Computed values

According to r²SCAN+D4, a 2D form of BiTeI (bismuth telluroiodide) in P63mc (layer count 2) has a harmonic mean of the directional hole effective masses of 0.903 mₑ. At the HSE06@PBE level, ordered Sn0.5Ge0.5O2 in Cmmm shows a calculated maximum gap around the Fermi energy of 2.765 eV and a calculated energy gap between occupied and unoccupied states of 2.765 eV. At the DFT-PBEsol level, the (100) surface of ordered Zr0.5Ti0.5O2 in C2/m (t_film = 18.2 Å) shows a mean distance to the closest neighbouring atom of 1.904 Å, a slab thickness d between the centres of the outermost atoms of 16.50 Å and a separation of the closest pair of atoms of 1.727 Å. At the DFT-PBE level, the (110) surface of Co3Fe in P4/mmm (t_film = 5.3 Å) shows a near-Fermi-level density of states (DOS, window half-width ≈ 0.2 eV) of 1.244 states/eV per atom, an electron spin polarization in an energy window around E_F of -73.51 % and a largest atomic spin magnetic moment of 2.949 Bohr magnetons. According to DFT-PBEsol, Mg replacing Al (MgAl) (site 3 of 5) in Al5GaN6 in P3m1 (1-in-20 replacement) has a unit cell dimension a of 3.131 Å, a cell length c of 15.14 Å, a doped-site bond distance d_avg, averaged over the 4 nearest neighbours of 2.031 Å and a change in cell volume per atom of 0.940 %. According to PET-OMat-S+D3(BJ) (machine-learned potential), a neutral Hf vacancy (VHf) (site 3 of 3) in ordered Hf0.75Zr0.25Se2 in P2/m (24-atom supercell, elemental reference states) has an E_f of 7.07 eV. According to PET-OMat-S (machine-learned potential), C3NNb4 in Pm-3m has a volume per atom of 11.3 Å^3/atom. At the PBE+D3(BJ) level, a neutral S vacancy (VS) (site 1 of 4) in ordered W0.75Mo0.25S2 in P-6m2 (calculated in a cell of 48 atoms) shows a calculated maximum gap around the Fermi energy of 0.383 eV and a calculated energy gap between occupied and unoccupied states of 0.383 eV. As measured, W0.75Mo0.25S2 (alloy, P63/mmc) has an optical gap of 1.9 eV (1 layer, reflectance contrast at room temperature). At the DFT-r2SCAN level, Co4Cu3 in P3m1 (remark: doubtful: it includes the strain energy of another functional's geometry) shows an enthalpy of formation of 0.07 eV atom⁻¹. At the EAM (force field) level, CoNiPt in Imm2 shows a volume per atom of 12.0 Å^3/atom. At the DFT-r2SCAN level, the (10-10) surface of MgYAg in P-62m (19.6 Å film) shows a near-Fermi-level density of states (DOS, window half-width ≈ 0.2 eV) of 0.880 states/eV per atom. According to DFT-r2SCAN, Te substituting for Se in Mg4P2Se in P4/mmm (1 in 4) has a near-Fermi-level density of states (DOS, window half-width ≈ 0.4 eV) of 0.368 states/eV per atom. At the Stillinger-Weber (force field) level, Cd3Hg3S3Se2Te in P31m shows a volume per atom of 27.3 Å^3/atom. At the DFT-r2SCAN level, the (10-10) surface of hcp hafnium (t_film = 11.0 Å) (remark: doubtful: it includes the strain energy of another functional's geometry) shows a γ_surf of 2.11 J m⁻². According to PET-OMat-S (machine-learned potential), ordered Na0.5Li0.5Ga4 in C2/m has a G_Hill of 13.69 GPa, a VRH Young's modulus of 36.80 GPa, a VRH Poisson's ratio of 0.344, a longitudinal sound velocity v_l (polycrystalline) of 3.443 km/s, a transverse acoustic velocity v_T in polycrystalline form of 1.680 km/s and an elastic-constant Debye temperature T_D of 206.6 K. According to DFT (LDA), a 2D form of ordered Ge0.5Si0.5CrSe3 has a largest atomic spin magnetic moment of 3.378 Bohr magnetons.